Calculated properties

formula, space group, system, theory, volume [Å³ per atom], expt.
rhombohedral perovskite LaCuO3, -, (0001) in-plane biaxial strain of -1%, MACE-MPA-0 (machine-learned potential), 11.7, unstrained LaCuO3 (R-3c): volume = 11.54 Å³/atom (diffraction)
trigonal SiP2O6F2, "P-3, no. 147", (0001) in-plane biaxial strain of -0.75%, HSE06+D3, 11.6, -
A15 V3Ir, "Pm-3n, no. 223", -, r2SCAN, 13.5, volume = 13.70 Å³/atom (diffraction)
cubic lead hafnium oxide, "Pm-3m, no. 221", -, LDA, 13.6, "PbHfO3 (Pbam): volume = 14.10 Å³/atom (100 K, diffraction)"
monoclinic C6H5N3OSe, "P21, no. 4", pressure: 6 GPa, PET-OMat-S+D3(BJ) (machine-learned potential), 8.6, -
TiPdSi, P-62m, -, r2SCAN, 14.8, -
monoclinic Ta2SnO6 (tantalum tin oxide), "C2/c, no. 15", (010) in-plane biaxial strain of -1.5%, PBEsol, 12.7, unstrained Ta2SnO6 (Cc): volume = 12.85 Å³/atom (diffraction)
orthorhombic YGeNO2, "I212121, no. 24", -, PBEsol, 10.8, -
tetragonal Mn-Pd-Ni compound MnPd3Ni4, "I4/mmm, no. 139", -, r2SCAN, 12.7, -
tetragonal CaCuSb2 (calcium copper antimonide), "P4/nmm, no. 129", -, PET-OMat-S (machine-learned potential), 24.0, -
cubic Rb3ReH6 (rubidium rhenium hydride), "Fm-3m, no. 225", -, r2SCAN, 17.5, -
TaNbO5, Pm, at 5 GPa, PET-OMAD-S (machine-learned potential), 13.4, -